DFT results

Formula & Symmetry & Case & Functional & Remark & Result & expt. \\
\hline
hcp technetium & - & - & PBE & - & density 11.26 g/cm³; energy above competing phases 0 meV/atom; cohesive energy 6.91 eV/atom; states at Fermi level 0.96 per eV per atom & density = 11.5 g/cm³ (hex), cohesive energy = 678 kJ/mol (sublimation enthalpy at 298 K) \\
zinc-blende AlAs & F-43m & - & HSE06 & - & theoretical band gap 2.08 eV & band gap = 2.15 eV (zincblende, 300 K, indirect) \\
Mg(pyrazine)(triazine)SiF6 at +1.5% strain & - & - & our DFT code (rVV10) & - & free diameter at the neck 3.58 Å; binding of CO2 51.6 kJ/mol; binding of C2H2 59.0 kJ/mol & - \\
ThGa$_{2}$ & I4$_{1}$/amd & (1 0 5) surface & r2SCAN+rVV10 & - & work function 4.07 eV & - \\
Ba$_{3}$PtO & Pnma & - & a learned potential, on a structure that the potential relaxed and DFT didn't & - & volume by a learned potential, on a structure that it relaxed and DFT didn't 28.72 Å³ per atom; formation energy by a learned potential, on a structure that it relaxed and DFT didn't -1.431 eV per atom; energy above rivals by a learned potential, on a structure that it relaxed and DFT didn't 55 meV per atom & - \\
K$_{2}$CuInCl$_{6}$ & R3 & - & rev-vdW-DF2 & - & net moment 0.00 μB/atom & - \\
ScZrPo$_{2}$Te$_{2}$ & P2/m & (0 0 1) surface & r2SCAN+rVV10 & - & work function 5.52 eV & - \\
HoOsSi & Pnma & - & r2SCAN & 4f moments left out & net moment 0.00 μB/atom & - \\
LaOBr (lanthanum oxybromide) & Cmcm & - & HSE06 & - & theoretical band gap 5.51 eV & LaOBr (P4/nmm): optical gap = 5.35 eV (powder, diffuse reflectance edge) \\
CsPt$_{2}$Cd & P6$_{3}$/mmc & (0001) surface & PBE & - & work function 1.53 eV & - \\
Th2ZnP2O2 & P-4m2 & - & the learned potential PET-MAD, at its own relaxed structure and not DFT's & - & volume in a learned potential, at its own relaxed structure 18.10 Å³ per atom; formation energy in a learned potential, at its own relaxed structures -2.414 eV per atom; energy above rivals in a learned potential, at its own relaxed structures -41 meV per atom & - \\
spinel dilithium tetrachlorozincate & - & - & r2SCAN & - & net moment 0.00 μB/atom & - \\
CsAuSn$_{2}$ & Cmcm & compare: mixture & BEEF-vdW & - & formation energy in BEEF-vdW -0.314 eV per atom; spread of the formation energy over BEEF-vdW's ensemble 0.055 eV per atom; spread of the energy above the mixture of its competing phases 27 meV per atom; share of the ensemble in which it lies below the mixture of its competing phases 37 % & - \\
homoepitaxial Pd(100) film grown at 0.5 ML/s, 400 K and +2% strain & - & - & VASP (PBE) & - & terrace barrier 0.761 eV; descent barrier 0.899 eV; log10 of the islands per cm² 13.03; seed left bare at 1 ML 29.1 %; atoms swapped into the seed 0.0 % & - \\
GaAs with 10^19.65 beryllium dopant atoms per cubic centimetre, synthesized at 700 °C with the anion share set to 0.5 & - & - & our DFT code (r2SCAN) & - & log10 of the holes per cm³ 19.65; acceptor level 0.0202 eV; supersaturation -0.400 eV & - \\
YbCo$_{2}$Ge$_{2}$ & I4/mmm & - & r2SCAN & - & density 9.35 g/cm³; energy above competing phases -61 meV/atom; cohesive energy 4.32 eV/atom; states at Fermi level 0.60 per eV per atom & - \\
TmPdGe & Imm2 & - & r2SCAN & - & energy of formation -1.05 eV/atom & - \\
CsTaNbSe$_{4}$ & Pmm2 & - & r2SCAN & - & energy of formation -1.19 eV/atom & - \\
MnSb$_{2}$O$_{6}$ (manganese antimonate) & P$\bar{3}$1m & - & r2SCAN+U & - & theoretical least direct gap 2.06 eV & MnSb2O6 (P321): band gap = 1.78 eV (nanostructure, photoacoustic spectroscopy) \\
Ba$_{2}$Rh$_{5}$B$_{4}$ & Fddd & (1 1 1) surface & r2SCAN & - & surface energy 1.19 J/m2 & - \\
YSc4CO4 & I4/m & - & r2SCAN & - & density 4.77 g/cm³; energy above competing phases 78 meV/atom; cohesive energy 6.65 eV/atom; states at Fermi level 0.33 per eV per atom & - \\
NaNiGe & P4/nmm & - & r2SCAN+rVV10 & - & net moment 0.00 μB/atom & - \\
Nd$_{2}$PO$_{2}$Cl & P2$_{1}$/m & - & r2SCAN & - & energy of formation -2.91 eV/atom & - \\
Na$_{2}$CO$_{3}$ (soda ash) & C2/m & - & HSE06 & - & theoretical band gap 6.06 eV & - \\
ZnInIO$_{6}$ & P4$_{2}$nm & - & HSE06 with spin-orbit coupling & - & theoretical band gap 2.46 eV & - \\
B1 rubidium hydride & - & - & r2SCAN & - & volume 27.1 Å³/atom & volume = 27.50 Å³/atom (diffraction) \\
LuRuGa & Pnma & - & r2SCAN & - & energy of formation -0.58 eV/atom & - \\
Cs$_{2}$LiIr$_{3}$Ga$_{4}$ & I4/mmm & - & PBE & - & density 6.72 g/cm³; energy above competing phases 145 meV/atom; cohesive energy 3.76 eV/atom; states at Fermi level 0.36 per eV per atom & - \\
FeNiP & P$\bar{6}$2m & (11$\bar{2}$1) surface & RPBE & - & adsorption energy of N by RPBE -0.51 eV; adsorption energy of O by RPBE -0.16 eV; adsorption energy of N less that of O by RPBE -0.35 eV & - \\
Ca2DySi3 & Pnma & - & r2SCAN & 4f levels left out & theoretical band gap 0.00 eV & - \\
Nd$_{3}$Cu$_{4}$Ge$_{4}$ & Immm & (0 1 1) surface & r2SCAN & on (011), nearest to Ge and Nd & barrier to splitting gaseous H2 in r2SCAN 0.21 eV; barrier to splitting adsorbed H2 in r2SCAN 0.39 eV; transition-state energy for splitting H2 in r2SCAN 0.21 eV; energy of H2's fragments side by side in r2SCAN 0.04 eV & - \\
NiAl & P213 & - & r2SCAN & - & density 5.93 g/cm³; cohesive energy 4.76 eV/atom; states at Fermi level 0.274 per eV per atom & NiAl (Pm-3m): density = 5.86 g/cm³ \\